Hf9TiN4 (P1), far pair by HSE (remark: doubtful: it includes the strain energy of another functional's geometry) -> E(pair) − E(isolated defects) -0.042 eV
Cu2HgGeS3Te (Cm), (010) surface, 11.9 Å film by HISS+SOC -> computed energy gap 1.98 eV
Cd2MgO8Zn5 (Pm, #6) by SevenNet-l3i5 (machine-learned potential) -> polycrystalline shear modulus in the Voigt-Reuss-Hill approximation 32.05 GPa, Young's modulus E in the Hill approximation 88.21 GPa, maximum phonon frequency at Γ (simulation cell) 548.6 cm^-1, formation energy referenced to the Pm phases of Mg3Zn5O8 and Cd3Zn5O8 -6.262 meV/atom, Hill-averaged Poisson ratio 0.376, polycrystalline longitudinal sound velocity 5.447 km s⁻¹
Y2PtSi (Amm2), neutral Pt vacancy, 24-atom cell by r²SCAN+SOC -> density of electronic states g(E) within roughly 0.4 eV on either side of the Fermi level 0.546 states/eV per atom
CaHfMg14 (P-6m2, #187), neutral point defect V_Mg (next to 12 Mg), 32-site supercell, all Δμ = 0 relative to the elemental phases by BLYP (remark: doubtful: it includes the strain energy of another functional's geometry) -> defect formation energy 0.40 eV
Ge5Hf10Mo (C2/m, #12), near pair by r²SCAN -> density of electronic states g(E) within roughly 0.4 eV on either side of the Fermi level 0.584 states/eV per atom
Ag4Cu3 (C2/m, #12) by r²SCAN+D4 -> cell volume per atom 14.6 Å3/atom
trigonal barium silicide by r²SCAN -> stiffness matrix element C33 83.52 GPa, stiffness matrix element C44 51.20 GPa, Hill-averaged Poisson ratio 0.195, polycrystalline longitudinal sound velocity 5.122 km s⁻¹, aggregate shear-wave velocity V_S 3.153 km s⁻¹, Debye temperature (elastic) 351.7 K; vs experimental value: BaSi2 (Pnma): longitudinal speed of sound 4.1 km/s (measured sound velocity), Debye temperature 260 K